Calculated properties

VRuCoCd [P4mm] was studied in mBEEF, where its volume equals 14.0 Å³ per atom.

Within r²SCAN, the cobalt aluminum indium oxide Co$_2$AlInO$_8$ [P$\bar{1}$] is found to have a volume of 9.7 Å³ per atom.

tetragonal zirconium(IV) oxide was studied in PBEsol, where its volume equals 11.0 Å³ per atom. Measurements on it find a volume of 11.16 Å³/atom (diffraction).

Within PBEsol, CdZn2BiSb [P-3m1] (-0.5% biaxial strain in the (0001) plane) is found to have a volume of 24.0 Å³ per atom.